Calculated properties

We ran r²SCAN on IrMo₃ (space group Pm3̄n, cubic) (+0.75% biaxial strain in the (110) plane) and found that its calculated band gap is 0.00 eV. Experimentally, unstrained IrMo3 (Pm-3n) has a band gap of 0 eV (a metal, no gap).
When Na2Mg2CTe (space group Pmm2) is calculated with LDA, the cell volume per atom is 23.1 Å3/atom.
We ran r²SCAN on 2H-SiC (space group P6₃mc, hexagonal) (-0.75% biaxial strain in the (0001) plane) (remark: without LO-TO splitting) and found that its ω_max(Γ) is 853 cm^-1. In experiments on unstrained SiC (3-layer polytype, F-43m), the highest zone-centre phonon is 795 cm⁻¹ (Raman).
When a freestanding sheet of GaInSe₂ (+4.8% biaxial strain in its plane) is calculated with PBE, the strain energy E_s is 31.06 meV/atom and the avg. in-plane σ_2D (tension > 0) is 2.768 N/m.
When CdHgSSe (space group P3m1) (+1.5% uniaxial strain along [11-20]) is calculated with Stillinger-Weber (force field), the lowest zone-center optical phonon frequency (negative if imaginary) is 67.41 cm^-1.
When FeMg₃Si₂O₈ (space group Pmc2₁, orthorhombic) is calculated with revPBE, the magnetic moment is 0.29 μ_B/atom.
When TaVSi₂ (space group Pmmm, orthorhombic) (at 5 GPa) is calculated with LDA, the cell volume per atom is 13.5 Å3/atom.
We ran PET-OMAD-S (machine-learned potential) on Sn4Ge3Si3 (space group Imm2) (-1.5% uniaxial strain along [001]) and found that its cell volume per atom is 26.2 Å3/atom.
We ran PET-MAD-S 1.6 (machine-learned potential) on alpha2-AlTi₃ (+2.4% shear strain between [0001] and [1-100]) and found that its strain energy E_s is 1.805 meV/atom and its τ is 1.442 GPa.
When BiSb₃Se₂Te₄ (space group R3m, rhombohedral) is calculated with LDA, the formation energy from the elements is -0.20 eV per atom.
When CeTl₃F₆ (space group Fm3̄m, cubic) (at 1 GPa) is calculated with PBEsol, the lattice constant a is 9.566 Å, the density is 6.580 g cm⁻³, the avg. NN distance r_NN is 2.485 Å, the minimum first-shell coordination distance d_min of Ce is 2.215 Å, the longest Ce bond length in the first coordination shell is 2.215 Å and the volumetric strain is -2.862 %.
When quaternary Heusler SnNiCoMn is calculated with PBE, the DOS within ~0.2 eV of E_F is 0.852 states/eV per atom, the ⟨v_F⟩ is 3.207 10⁵ m/s, the spin polarisation near the Fermi level is -45.72 % and the highest spin moment of any atom is 3.366 μB.
We ran MACE-MPA-0 (machine-learned potential) on BaNiO3-type ZrBaSe₃ (at 3 GPa) and found that its lowest zone-center optical phonon frequency (negative if imaginary) is -36.57 cm^-1.
When HfZrS₃Se (space group P3m1, trigonal) is calculated with PBE+D3(BJ), the electron band mass is 0.59 m_e.
When NaGe₂N₃ (space group Cmc2₁, orthorhombic) (-2.25% uniaxial strain along [010], other dimensions held) is calculated with HSE06@PBE, the calculated minimum direct band gap is 3.930 eV.
When W₄Ta₂HfN₇ (space group C2/m, monoclinic) is calculated with PBEsol, the DOS within ~0.4 eV of E_F is 0.292 states/eV per atom.